Calculated properties

Task: estimate the PET-MAD-S 1.6 (machine-learned potential) result for tetragonal AsCsP₂Zn₄ (P4/mmm, tetragonal).
Answer: ΔEf -0.4 eV/atom

Task: estimate the HSE06 result for trigonal C₅Si₄Ti (P3m1, trigonal) (remark: doubtful: it includes the strain energy of another functional's geometry).
Answer: ΔEf -0.2 eV/atom

Task: estimate the optB86b-vdW result for tetragonal VNbRh₆ intermetallic (P4/mmm, tetragonal).
Answer: ΔEf -0.4 eV/atom

Task: estimate the AM05 result for orthorhombic Al₃AsP₂ (Pmm2, orthorhombic) (remark: doubtful: it includes the strain energy of another functional's geometry).
Answer: ΔEf -0.5 eV/atom

Q: What does HSE06 give for tetragonal Mn₃CoSn₈ intermetallic (P422, tetragonal)?
A: The ΔEf is 0.0 eV/atom.

Q: What does LDA give for TlScTe2 (R3m)?
A: The ΔEf is -0.9 eV/atom.

Task: estimate the MS-PBEl result for trigonal tantalum hafnium indium carbide (TaHfInC) (P3̄m1, trigonal).
Answer: ΔEf -0.6 eV/atom

Q: What does PBEsol+D3(BJ) give for Cu4As (I4/m) (remark: doubtful: it includes the strain energy of another functional's geometry)?
A: The ΔEf is 0.0 eV/atom.

Q: What does LDA give for tetragonal Ta₈CuRuRh₂ intermetallic (I4/mmm, tetragonal)?
A: The ΔEf is -0.1 eV/atom.

Q: What does HSE06+D3(BJ) give for tetragonal Sb₂Te (P4/nmm, tetragonal)?
A: The ΔEf is 0.2 eV/atom.

Task: estimate the LDA result for monoclinic Hf₂S₂Se₄Ti (C2/m, monoclinic) (remark: doubtful: it includes the strain energy of another functional's geometry).
Answer: ΔEf -1.4 eV/atom

Q: What does SevenNet-0 (machine-learned potential) give for rhombohedral AlCOSc (R3̄m, rhombohedral)?
A: The ΔEf is -1.7 eV/atom.

Q: What does PET-OMAD-S (machine-learned potential) give for tetragonal HfV₂In₄ intermetallic (I4/mmm, tetragonal)?
A: The ΔEf is 0.1 eV/atom.

Task: estimate the PBEsol result for orthorhombic Ag₂AsF₅O (Imm2, orthorhombic).
Answer: ΔEf -1.4 eV/atom

Q: What does PBEsol give for zircon-type O₄ScV?
A: The ΔEf is -3.0 eV/atom.

Q: What does vdW-DF-cx give for tetragonal TiCr₅Ga₂ intermetallic (P4̄m2, tetragonal) (remark: doubtful: it includes the strain energy of another functional's geometry)?
A: The ΔEf is -0.1 eV/atom.

Q: What does r²SCAN give for rhombohedral SrIrNiZn intermetallic (R3m, rhombohedral)?
A: The ΔEf is -0.3 eV/atom.

Task: estimate the HSE06 result for trigonal titanium indium oxide (Ti₆In₂O) (P3̄m1, trigonal).
Answer: ΔEf -0.8 eV/atom

Q: What does BEEF-vdW give for cubic tantalum aluminum silicide (Ta₆AlSi) (Pm3̄, cubic)?
A: The ΔEf is -0.2 eV/atom.

Task: estimate the PBEsol result for KTlInTaSe4 (I222).
Answer: ΔEf -0.7 eV/atom

Task: estimate the PBEsol result for orthorhombic Zr₂Al₃ intermetallic (Fdd2, orthorhombic).
Answer: ΔEf -0.5 eV/atom
When Zr2Al3 (Fdd2) is measured, the formation enthalpy is -270 kJ/mol (Knudsen effusion).

Task: estimate the HSE06 result for tetragonal AlCa₃FO₄ (I4/mcm, tetragonal) (remark: doubtful: it includes the strain energy of another functional's geometry).
Answer: ΔEf -3.2 eV/atom

Q: What does vdW-DF3-opt2 give for cubic Cl₆CsIrNaRb (F4̄3m, cubic)?
A: The ΔEf is -1.6 eV/atom.

Q: What does r2SCAN+D3(BJ) give for tetragonal AsClO (P4/nmm, tetragonal)?
A: The ΔEf is -0.9 eV/atom.

Task: estimate the PET-OMat-S (machine-learned potential) result for tetragonal Hf₃ScTa₄Ga₄ intermetallic (I4mm, tetragonal).
Answer: ΔEf -0.3 eV/atom

Q: What does PET-OMat-S (machine-learned potential) give for Hg2Cd3SSe4 (Imm2)?
A: The ΔEf is -0.4 eV/atom.

Q: What does LDA give for orthorhombic RuPt₅ intermetallic (Cmmm, orthorhombic) (remark: doubtful: it includes the strain energy of another functional's geometry)?
A: The ΔEf is 0.0 eV/atom.

Q: What does HSE06 give for monoclinic S₃Se₂Zn₅ (Cm, monoclinic)?
A: The ΔEf is -0.9 eV/atom.

Q: What does PBEsol give for cubic Ti₃Rh intermetallic (Pm3̄n, cubic)?
A: The ΔEf is -0.4 eV/atom.

Task: estimate the PBEsol result for orthorhombic Mo₃Al₅ intermetallic (Fmm2, orthorhombic) (remark: doubtful: it relaxed to a cell whose proportions differ from the given one's by over 8%).
Answer: ΔEf -0.1 eV/atom

Q: What does BLYP give for Hf4AuZn (Cmmm) (remark: doubtful: it includes the strain energy of another functional's geometry)?
A: The ΔEf is -0.3 eV/atom.

Q: What does LDA give for Cd2SbI (I-42d)?
A: The ΔEf is -0.3 eV/atom.